| Compound | Space group | Case | Method | Remark | Highest-frequency Γ mode without LO–TO splitting [cm-1] | expt. |
|---|---|---|---|---|---|---|
| MnNaSe2 | I-4m2, tetragonal | - | HSE06 hybrid DFT | doubtful: it relaxed to a cell whose proportions differ from the given one's by over 8%; without LO-TO splitting | 258 | - |
| β-TaNO | - | +1% biaxial strain in the (001) plane | GGA-PBEsol | without LO-TO splitting | 809 | unstrained TaNO (P21/c): highest zone-centre phonon = 835 cm⁻¹ (powder, Raman at ambient conditions) |
| Co4AgNb | F-43m, cubic | - | r2SCAN meta-GGA | doubtful; without LO-TO splitting | 352 | - |
| YNiGe | P63/mmc | - | r2SCAN meta-GGA | doubtful: it relaxed to a cell whose proportions differ from the given one's by over 8%; without LO-TO splitting | 264 | - |
| AuMgKSe2 | P2/c, monoclinic | - | GGA-PBEsol | without LO-TO splitting | 306 | - |
| Lu2RuNi3 | R-3m | -3.6% biaxial strain in the (10-10) plane | r2SCAN meta-GGA | without LO-TO splitting | 319 | - |
| LaTe2 | C2/m, monoclinic | +1.5% uniaxial strain along [100], other dimensions held | GGA-PBEsol | without LO-TO splitting | 148 | - |
| AlCuMg2Se4 | I-42m, tetragonal | -3% biaxial strain in the (100) plane | SOGGA | without LO-TO splitting | 359 | - |
| beta-cristobalite AlPO4 | F-43m | - | PBE0-1/3 | without LO-TO splitting | 1224 | - |
| Pb2Mg2S3Se | R-3m | - | PET-OMAD-S (machine-learned potential) | without LO-TO splitting | 323 | - |
| ZnAg3 | Pm-3m | - | PET-MAD-S 1.6 (machine-learned potential) | without LO-TO splitting | 164 | - |
| CsBe4P3 | P4/mmm | - | PET-OMat-S (machine-learned potential) | without LO-TO splitting | 581 | - |